monoclinic ordered Ta3.5Nb0.5CN in Pm, No. 6, -3.6% (010) biaxial strain
functional: r2SCAN+SOC
average DOS within approximately ±0.4 eV of the Fermi level: 0.342 states/eV per atom

4H-SiC, -1.5% (0001) biaxial strain
functional: GFN1-xTB (tight binding)
hole effective mass m_h* harmonically averaged over directions: 1.038 m_0
strain energy E_s: 8.017 meV per atom
half-trace of the in-plane stress tensor (compression negative): -7.747 GPa
observed: unstrained SiC (4H, P63mc): hole mass 1 m_e (density-of-states)

CoNi3 in Cmmm, +2% biaxial strain in the (001) plane
functional: vdW-DF-cx
average DOS within approximately ±0.2 eV of the Fermi level: 1.414 states/eV per atom
mean Fermi speed: 2.403 10⁵ m/s
spin polarisation near the Fermi level: -77.51 %
largest atomic spin magnetic moment: 1.675 μ_B
observed: unstrained CoNi3 (Fm-3m): ordered moment 1.9 μB (for Co, neutron diffraction)

cubic Mo3Ni in Pm-3m, No. 221
functional: DFT (PBEsol)
lowest q = 0 optical phonon frequency ν_opt (minus sign if imaginary): 191.2 cm^-1

HfZr3N4 in Cmmm
functional: DFT-LDA
average DOS within approximately ±0.2 eV of the Fermi level: 0.339 states/eV per atom

cubic Ni3Sn in Fm-3m, No. 225
functional: DFT (PBEsol)
volume: 12 Å³/atom
observed: volume 13.37 Å³/atom (diffraction)

monoclinic ordered In2S2.5Se0.5 in C2, No. 5
functional: DFT (PBEsol)
hole effective mass m_h* harmonically averaged over directions: 0.654 m_0

orthorhombic VTaSe4 in Cmmm, No. 65, -0.75% axial strain in the [001] direction
functional: DFT (PBE)
lattice parameter along the a axis: 8.688 Å
length of lattice vector b: 8.873 Å
c lattice constant: 3.545 Å
density ρ: 6.658 g/cm³
average distance from each atom to its closest neighbor: 2.513 Å
shortest V–neighbor distance in the first coordination shell: 2.475 Å